Calculated properties

Within PET-MAD-S 1.6+D3(BJ) (machine-learned potential), InGa3S4 (space group P3m1) is found to have an atomic volume of 23 Å³ per atom.
Within r2SCAN meta-GGA, tetragonal zirconium silicate (ZrSiO4) (space group P4/nbm, tetragonal) is found to have an atomic volume of 10 Å³ per atom. Experimentally, ZrSiO4 (I41/amd) has a volume of 10.94 Å³/atom (diffraction).
Within r2SCAN meta-GGA, trigonal Cd3Hg3SeTe5 (space group P3m1, trigonal) is found to have an atomic volume of 34 Å³ per atom.
hexagonal tin antimonide (SnSb) (space group P6/mmm, hexagonal) was studied in SCAN, where its atomic volume equals 28 Å³ per atom. Measurements on SnSb (Fm-3m) find a volume of 28.79 Å³/atom (diffraction).
Within MACE-MPA-0 (machine-learned potential), Cd2SSe (space group P-4m2) is found to have an atomic volume of 28 Å³ per atom.
Within GGA-PBEsol, rhombohedral SnSc2BaO6 (space group R32, rhombohedral) is found to have an atomic volume of 13 Å³ per atom.
Within revPBE+D3, Na3As-type rubidium antimonide is found to have an atomic volume of 52 Å³ per atom.
Within GGA-PBEsol, cubic Mn4TbLu (space group F-43m, cubic) is found to have an atomic volume of 15 Å³ per atom.
Within PET-OMat-S (machine-learned potential), orthorhombic Co3La2 (space group Cmce, orthorhombic) (+0.8% uniaxial strain along [001]) is found to have an atomic volume of 19 Å³ per atom. Measurements on unstrained Co3La2 (Cmce) find a volume of 19.59 Å³/atom (diffraction).
monoclinic Sn2Hf2S7Te (space group Cm, monoclinic) was studied in rev-vdW-DF2, where its atomic volume equals 25 Å³ per atom.
Within DFT-LDA, CoPd2Ni (space group P3m1) is found to have an atomic volume of 12 Å³ per atom.
Within GGA-PBE, Cs2TlBiBr6 (space group Fm-3m) is found to have an atomic volume of 44 Å³ per atom.